We ran r²SCAN on weberite-type La3TaO7 (space group Cmcm) and found that its atomic volume is 15.0 Å³ per atom.
When VMnCoGa (space group F-43m, No. 216) is calculated with r²SCAN, the atomic volume is 12.3 Å³ per atom.
We ran r²SCAN on K2HgSnTe4 (space group I-42m, No. 121) and found that its atomic volume is 35.2 Å³ per atom.
When Nb6RhPd (space group P4/mmm, No. 123) is calculated with r²SCAN, the atomic volume is 16.9 Å³ per atom.
When Nb2PdTe6 (space group C2/m) is calculated with r2SCAN+rVV10, the atomic volume is 27.3 Å³ per atom.
We ran r2SCAN+U on GaCrSbO6 (space group P42nm) and found that its atomic volume is 10.3 Å³ per atom.
We ran r²SCAN on Sr5NbN5 (space group Pbcm, No. 57) and found that its atomic volume is 19.1 Å³ per atom. In the lab, it shows a volume of 19.22 Å³/atom (diffraction).
We ran r2SCAN+rVV10 on Bi3SbSe6 (space group R3m, No. 160) and found that its atomic volume is 28.6 Å³ per atom.